DFT results

Compound  Symmetry  Case  Functional  Remark  Result  measured
La2Au3Zn6 intermetallic  #157  -  r2SCAN+D4  -  N(E) within ~0.4 eV of E_F 0.545 states/eV per atom  -
W3VS7Te  #1  substitutional Ta impurity at the W site (Ta_W) (next to 6 S), 1 in 6  rVV10  doubtful: it relaxed to a cell whose proportions differ from the given one's by over 8%  N(E) within ~0.4 eV of E_F 0.448 states/eV per atom  -
TaSiC2  #115  substitutional Nb impurity at the Ta site (NbTa), 1 in 8  MVS  -  N(E) within ~0.4 eV of E_F 0.248 states/eV per atom  -
Hf2Ir6B (hafnium iridium boride)  #225  -  r2SCAN meta-GGA  -  N(E) within ~0.4 eV of E_F 0.351 states/eV per atom  -
ordered Ta2.5Nb0.5Rh  #115  -  TM  -  N(E) within ~0.4 eV of E_F 0.696 states/eV per atom  -
PbO2  Pnma  -  mTASK  doubtful: the average over energy may be far from the value at the Fermi level itself, and can even change the other way  N(E) within ~0.4 eV of E_F 0.356 states/eV per atom  -
Ta4MoSSe9  #160  -  DFT-LDA  -  N(E) within ~0.4 eV of E_F 0.557 states/eV per atom  -
Sr2ZrTaO6  P-1  V substituting for Ta, 1 in 4  HSE06 hybrid DFT  -  N(E) within ~0.4 eV of E_F 0.110 states/eV per atom; spin polarization near the Fermi level -14.10 %; cell spin magnetic moment 2.728 Bohr magnetons; largest atomic spin magnetic moment 2.178 Bohr magnetons  -
D019 Fe3Ga  -  -  r2SCAN meta-GGA  -  N(E) within ~0.4 eV of E_F 0.618 states/eV per atom; spin polarization near the Fermi level -44.60 %; largest atomic spin magnetic moment 2.635 Bohr magnetons  Fe3Ga (Fm-3m): ordered moment = 2.5 μB (for Fe)
CoAg intermetallic  #187  -  r2SCAN meta-GGA  -  N(E) within ~0.4 eV of E_F 0.638 states/eV per atom; spin polarization near the Fermi level -60.76 %; largest atomic spin magnetic moment 2.103 Bohr magnetons  -
MgNiSi3 (magnesium nickel silicide)  #12  substitutional Pt impurity at the Ni site (PtNi), 1 in 10  mBEEF  -  N(E) within ~0.4 eV of E_F 0.234 states/eV per atom  -
K2ScRuO6  Fm-3m  Lu substituting for Sc, 1 in 4  HSE06 hybrid DFT  -  N(E) within ~0.4 eV of E_F 0.324 states/eV per atom  -
TiNbGe (titanium niobium germanide)  #129  substitutional Mg impurity at the Ti site (MgTi), 1 in 8  HSE06 hybrid DFT  -  N(E) within ~0.4 eV of E_F 0.518 states/eV per atom  -
Au3Cu2Ge  P4/mmm  As substituting for Ge, 1 in 4  r2SCAN+SOC  doubtful  N(E) within ~0.4 eV of E_F 0.333 states/eV per atom  -
V12Al3Ge (vanadium aluminum germanide)  #47  -  r2SCAN+D3(BJ)-ATM  -  N(E) within ~0.4 eV of E_F 1.277 states/eV per atom  -
Ba2InGa3Ge4 (barium indium gallium germanide)  #115  substitutional Zn impurity at the In site (ZnIn), 1 in 4  r2SCAN+rVV10  -  N(E) within ~0.4 eV of E_F 0.291 states/eV per atom  -